Calculated properties

| crystal | symmetry | measured | method | remark | result |
|---|---|---|---|---|---|
| AgCuF6 | R-3 | - | DFT (PBE) | - | largest atom-resolved magnetic moment 0.67 μB; magnetic polarization J 0.00 T |
| NaTiBr4 | P21/c | - | r2SCAN+rVV10 | the magnetic order is undecided | largest atom-resolved magnetic moment 0.86 μB; magnetic polarization J 0.07 T; lowest energy among non-FM spin configurations, referenced to FM 0.0 meV per magnetic atom |
| spinel MnO2 | - | MnO2 (P42/mnm): ordered moment = 2.34 μB (for Mn) | DFT (PBE) | - | largest atom-resolved magnetic moment 2.38 μB; magnetic polarization J 0.00 T; lowest energy among non-FM spin configurations, referenced to FM -29 meV per magnetic atom |
| orthorhombic V2N3 | Pnma | - | DFT (r2SCAN) | - | largest atom-resolved magnetic moment 0.34 μB; magnetic polarization J 0.20 T; abs(P(EF)) 48 %; lowest energy among non-FM spin configurations, referenced to FM 5 meV per magnetic atom |